| Crystal | Space group | Case | Theory | Remark | Result | experiment |
|---|---|---|---|---|---|---|
| TiNbAlC | No. 187 | +1.6% biaxial strain in the (0001) plane, other dimensions held | PBEsol | - | DOS near E_F (about ±0.2 eV) 0.370 states/eV per atom; elastic strain energy 8.587 meV atom⁻¹; mean in-plane stress σ_∥ (positive = tensile) 6.333 GPa | - |
| Cs2AlGaS4 | No. 5 | -1.2% biaxial strain in the (001) plane | PET-OMat-S (machine-learned potential) | - | average volume per atom 32 Å^3/atom | - |
| Sr2CaGa3Sn3H3 | No. 146 | - | r²SCAN | - | average volume per atom 22 Å^3/atom | - |
| In3Bi | Fm-3m | - | PBE+D3(BJ) | doubtful | average v_F 9.700 10⁵ m/s | - |
| HfZr2Nb2N5 | R3m | -0.5% uniaxial strain along [0001] | r²SCAN | - | average volume per atom 11 Å^3/atom | - |
| Sc2InGaO6 | P-6m2 | - | PBEsol | - | orientationally averaged effective hole mass (harmonic average) 1.194 m0 | - |
| PtPd2IrSi4 | No. 6 | - | SevenNet-l3i5 (machine-learned potential) | - | enthalpy of formation -0.6 eV atom⁻¹ | - |
| Pt3Zn3Ga2 | No. 25 | - | PBEsol | - | density 13.18 g/cm³; average nearest-neighbour interatomic distance 2.635 Å; a-axis lattice constant 4.130 Å; lattice parameter b 5.609 Å; unit-cell edge length c 5.007 Å; average distance from the Zn site to its 12 nearest neighbors 2.744 Å | - |
| CaCu5-type YCo5 | - | -1.5% uniaxial strain along [0001] | PBEsol | - | net magnetic moment μ 1.1 Bohr magnetons per atom | unstrained YCo5 (P6/mmm): saturation moment per atom = 1.383 μB (low-temperature magnetization) |
| cubic CdTe | - | on the lattice of HgTe | PET-OMat-S (machine-learned potential) | - | Voigt–Reuss–Hill shear modulus 12.79 GPa; E_VRH 33.73 GPa; elastic modulus C11 41.31 GPa; elastic modulus C12 25.97 GPa; elastic modulus C44 18.01 GPa; Poisson's ratio (Voigt–Reuss–Hill average) 0.319 | unstrained CdTe (F-43m): shear modulus = 13.9 GPa (polycrystal), C11 = 53.3 GPa (single crystal, 293 K, ultrasonic), C12 = 36.8 GPa (298 K); unstrained CdTe (zincblende, F-43m): Young's modulus = 37 GPa, C44 = 19.94 GPa (298 K), Poisson's ratio = 0.41 |
| In3AlO6 | No. 146 | +1.6% biaxial strain in the (0001) plane | PET-OMat-S (machine-learned potential) | - | average volume per atom 12 Å^3/atom | - |
| In2PAs | No. 115 | -1.5% biaxial strain in the (001) plane | PET-OMAD-S (machine-learned potential) | - | elastic strain energy 3.003 meV atom⁻¹; mean in-plane stress σ_∥ (positive = tensile) -1.212 GPa | - |
| gamma-InSe | No. 160 | +1.6% uniaxial strain along [11-20] | optB86b-vdW | doubtful: the gap is so narrow that the bands may be crossed or inverted | calculated electronic band gap 0.1 eV | unstrained InSe (rhombohedral, R3m): band gap = 1.32 eV (indirect) |
| ZnSiN2 | No. 160 | - | PBE+D3(BJ) | - | average electron effective mass 0.23 m0 | - |
| TaS2 | - | sheet | LDA | - | DOS near E_F (about ±0.2 eV) 0.768 states/eV per atom | - |
| L10 PtFe | No. 123 | - | PBE | - | DOS near E_F (about ±0.2 eV) 0.675 states/eV per atom; average v_F 4.949 10⁵ m/s; spin polarization around the Fermi energy -46.74 %; largest local magnetic moment (spin contribution) 3.154 Bohr magnetons | ordered moment = 2.8 μB (for Fe, by neutron diffraction, on a bulk sample) |
| Ga5PSb4 | No. 123 | - | PET-OMAD-S (machine-learned potential) | doubtful: it relaxed to a cell whose proportions differ from the given one's by over 8%; without LO-TO splitting | highest phonon wavenumber at q = 0 (without LO–TO splitting) 172 cm-1 | - |
| AgSbTi2O6 | No. 146 | -1.5% biaxial strain in the (0001) plane | LDA+U | doubtful: it relaxed to a cell whose proportions differ from the given one's by over 8% | elastic strain energy 3.664 meV atom⁻¹; mean in-plane stress σ_∥ (positive = tensile) -3.162 GPa | - |
| Ge2ZrNbO6 | Pmm2 | - | SevenNet-l3i5 (machine-learned potential) | - | min. optical phonon freq. at Γ (imag. as negative) -209.1 cm-1 | - |
| Cd3AlGaSnO8 | Cm | -1% biaxial strain in the (010) plane | PBE | - | average volume per atom 13 Å^3/atom | - |
| gamma-Si3N4 | - | - | GLLB-SC | - | calculated smallest valence-to-conduction band gap at the same k-point 5.892 eV | band gap = 5.05 eV (γ, spinel) |
| Cs2RbI3 | No. 139 | - | PBEsol | - | calculated smallest valence-to-conduction band gap at the same k-point 3.929 eV | - |
| ZrHf2NbSi4 | No. 47 | - | PBE | - | calculated electronic band gap 0.0 eV | - |
| NdB6 | No. 221 | at 2.5 GPa | PBEsol | - | a-axis lattice constant 4.085 Å; density 5.092 g/cm³; average nearest-neighbour interatomic distance 1.824 Å; average distance from the Nd site to its 24 nearest neighbors 3.001 Å | NdB6 (CaB6 type (D21), Pm-3m) at ambient pressure: a = 4.11 Å; NdB6 (Pm-3m) at ambient pressure: density = 4.93 g/cm³ |
| InGaAlSb3 | No. 44 | +1.5% shear strain between [010] and [100] | r²SCAN | - | calculated smallest valence-to-conduction band gap at the same k-point 0.595 eV | - |
| Zn5HgSTe5 | No. 8 | - | Stillinger-Weber (force field) | - | Voigt–Reuss–Hill shear modulus 22.86 GPa; E_VRH 61.22 GPa; Poisson's ratio (Voigt–Reuss–Hill average) 0.339; polycrystalline longitudinal elastic wave velocity v_l 3.954 km s⁻¹; transverse sound velocity v_t of the polycrystalline aggregate 1.950 km s⁻¹; elastic Debye temperature θ_D 215.8 K | - |
| NbV | No. 221 | on the lattice of NbW | WC | - | net magnetic moment μ 0.0 Bohr magnetons per atom | - |
| LiInOTe | No. 25 | -0.8% biaxial strain in the (001) plane | r²SCAN | - | DOS near E_F (about ±0.2 eV) 0.203 states/eV per atom; average v_F 4.784 10⁵ m/s | - |
| rhombohedral Sb | R-3m | +1% biaxial strain in the (0001) plane | PBEsol | without LO-TO splitting | highest phonon wavenumber at q = 0 (without LO–TO splitting) 134 cm-1 | unstrained Sb (R-3m): highest zone-centre phonon = 155.8 cm⁻¹ (single crystal, 7 K, femtosecond pump-probe reflectivity) |
| L10 MnPd | P4/mmm | - | PBEsol | - | average volume per atom 14 Å^3/atom | volume = 14.84 Å³/atom (diffraction) |
| SnSiO4 | Pc | +2% biaxial strain in the (001) plane, other dimensions held | LDA | - | elastic strain energy 2.034 meV atom⁻¹; mean in-plane stress σ_∥ (positive = tensile) 1.459 GPa | - |
| Y2ScGaN4 | No. 8 | - | HSEsol | - | calculated smallest valence-to-conduction band gap at the same k-point 2.286 eV | - |